Computed values

compound & symmetry & system & method & remark & result & measured \\
\hline
Re1 S4 W1 & P$\bar{6}$m2, hexagonal & - & rev-vdW-DF2 & - & N(E) within ~0.2 eV of E$_F$ 0.575 states/eV per atom; spin polarisation near the Fermi level 12.07 %; maximum local spin moment 0.314 μB & - \\
Co3Pd & C2/m & -0.75% biaxial strain in the (001) plane & optB88-vdW & - & N(E) within ~0.2 eV of E$_F$ 1.002 states/eV per atom; spin polarisation near the Fermi level -73.42 %; maximum local spin moment 1.692 μB & - \\
Ca1 Na2 O4 Si1 & I$\bar{4}$2m, tetragonal & - & r²SCAN & - & CBM effective mass 0.47 m₀ & - \\
Ag1 In1 O6 Si2 & I$\bar{4}$2m, tetragonal & - & GGA-PBE & - & formation enthalpy -1.65 eV per atom & - \\
C5 Nb1 Ta4 & R$\bar{3}$m, rhombohedral & - & SevenNet-0 (machine-learned potential) & - & B$_0$ 309 GPa & - \\
C1 N1 Nb2 & R$\bar{3}$m, rhombohedral & (0001) in-plane biaxial strain of -2.25% & GGA-PBEsol & - & average volume per atom 10.5 Å^3/atom & - \\
L12 Ag3Mg & Pm-3m & - & r²SCAN & - & N(E) within ~0.2 eV of E$_F$ 0.276 states/eV per atom & - \\
Mo1 O6 Re1 & Cmmm, orthorhombic & - & GGA-PBE & - & theoretical density 5.237 g/cm^3; mean nearest-neighbour (NN) spacing 1.886 Å; cell parameter a 7.393 Å; b-axis lattice constant 12.82 Å; c-axis lattice parameter 7.589 Å; mean bond length between the Re site and its 6 nearest neighbours 1.884 Å & - \\
Ga3 In1 Se4 & P3m1, trigonal & - & optB88-vdW & - & CBM effective mass 0.10 m₀ & - \\
Na5LiSe6 & P-62m & - & r2SCAN+rVV10 & doubtful: it includes the strain energy of another functional's geometry & formation enthalpy -0.97 eV per atom & - \\
Al2 In1 N4 Y1 & P3m1, trigonal & - & PET-MAD-S 1.6 (machine-learned potential) & - & polycrystalline shear modulus in the Voigt-Reuss-Hill approximation 42.09 GPa; Hill-averaged Young's modulus 115.7 GPa; elastic stiffness constant C$_{11}$ 242.5 GPa; elastic stiffness constant C$_{12}$ 96.44 GPa; elastic stiffness constant C$_{13}$ 103.6 GPa; elastic stiffness constant C$_{33}$ 303.4 GPa & - \\
Al1 Cu2 O4 Sc1 & P2/m, monoclinic & - & GGA-PBE & - & theoretical density 4.679 g/cm^3; mean nearest-neighbour (NN) spacing 1.897 Å; cell parameter a 5.348 Å; b-axis lattice constant 3.065 Å; c-axis lattice parameter 5.975 Å; β (conventional cell) 107.7 deg & - \\
S3 Te1 Zr2 & P3m1, trigonal & keeping the Sn$_2$S$_3$Te lattice & PBE+D3(BJ) & - & mean nearest-neighbour (NN) spacing 2.618 Å; mean bond length between the Zr site and its 6 nearest neighbours 2.651 Å & - \\
Au1 Ga1 Te2 & R3m, rhombohedral & - & PW91 & doubtful & average v$_F$ 4.287 10⁵ m/s & - \\
Ge1 Si1 & Imm2, orthorhombic & (001)-plane biaxial strain: -1.5%, cell clamped out of plane & GGA-PBEsol & - & energy difference ΔE with respect to the unstrained lattice 5.941 meV/atom; mean in-plane normal stress in the tension-positive convention -2.895 GPa & - \\
Si7 Sn1 & R3, rhombohedral & under 1.5 GPa pressure & PET-OMat-S (machine-learned potential) & - & average volume per atom 19.5 Å^3/atom & - \\
cubic CoSe2 & Pa-3 & +2% uniaxial strain along [111], other dimensions held & r²SCAN & - & calculated E$_g$ 0.00 eV & unstrained CoSe2 (pyrite, Pa-3): band gap = 0 eV (a metal, no gap) \\
Ge2 Ni1 Pt5 Si2 & Cm, monoclinic & (001) in-plane biaxial strain of -1% & LDA & - & average volume per atom 14.4 Å^3/atom & - \\
C2 Si1 Sn1 & P$\bar{4}$m2, tetragonal & (001) in-plane biaxial strain of +2.4% & GLLB-SC & - & calculated E$_g$ 2.41 eV & - \\
Ge1 O3 Zn2 & P3m1, trigonal & - & HSE06 & - & calculated lowest direct band-gap energy E$_{dir}$ 1.520 eV & - \\
Ge1 N2 O1 Si1 & P2$_1$, monoclinic & (001) in-plane biaxial strain of -1.2% & GGA-PBEsol & - & energy difference ΔE with respect to the unstrained lattice 2.927 meV/atom; mean in-plane normal stress in the tension-positive convention -2.980 GPa & - \\
rutile NbO$_2$ & P4$_2$/mnm, tetragonal & - & GGA-PBEsol & - & N(E) within ~0.2 eV of E$_F$ 0.503 states/eV per atom & - \\
Mo1 Re1 S3 Se1 & Pm, monoclinic & (001)-plane biaxial strain: +3%, cell clamped out of plane & PBE+D3(BJ) & - & N(E) within ~0.4 eV of E$_F$ 0.456 states/eV per atom; energy difference ΔE with respect to the unstrained lattice 15.82 meV/atom; mean in-plane normal stress in the tension-positive convention 4.423 GPa & - \\
Al1 Ga1 In1 N3 & Cm, monoclinic & (010)-plane biaxial strain: +2.4%, cell clamped out of plane & revPBE & - & CBM effective mass 0.14 m₀ & - \\
B2 Mn1 & P6/mmm, hexagonal & - & MACE-MPA-0 (machine-learned potential) & not the ground state; without LO-TO splitting & ω$_{max}$(Γ) 869 1/cm & - \\
C8 Hf2 Ta3 V3 & Pm, monoclinic & - & PET-OMAD-S (machine-learned potential) & - & polycrystalline shear modulus in the Voigt-Reuss-Hill approximation 166.7 GPa; Hill-averaged Young's modulus 413.6 GPa & - \\
Co3 Ge1 S2 Sn1 & R$\bar{3}$m, rhombohedral & (0001) in-plane biaxial strain of -1.5% & PET-OMat-S (machine-learned potential) & - & energy difference ΔE with respect to the unstrained lattice 4.043 meV/atom; mean in-plane normal stress in the tension-positive convention -3.028 GPa & - \\
Ni2 Si1 & Fm$\bar{3}$m, cubic & - & MACE-MPA-0 (machine-learned potential) & - & B$_0$ 156 GPa & Ni2 Si1 (Pbnm, Pnma): bulk modulus = 147 GPa (third-order Birch-Murnaghan fit to 75 GPa, X-ray diffraction) \\
Al1 N2 W1 & P3m1, trigonal & - & LDA (VWN) & - & N(E) within ~0.2 eV of E$_F$ 0.680 states/eV per atom; average v$_F$ 2.417 10⁵ m/s & - \\
Ag3 Cu2 Fe2 Ga1 & Pmmm, orthorhombic & - & PET-OMat-S (machine-learned potential) & - & lowest optical phonon frequency at Γ (imaginary shown as negative) 71.39 1/cm & - \\
La2ZnTiO6 & Fm-3m & - & MACE-MPA-0 (machine-learned potential) & - & average volume per atom 12.4 Å^3/atom & La2ZnTiO6 (P21/c): volume = 12.33 Å³/atom (diffraction) \\
Al1 As3 In4 Sb2 & R3m, rhombohedral & - & PET-OMAD-S (machine-learned potential) & - & B$_0$ 50 GPa & - \\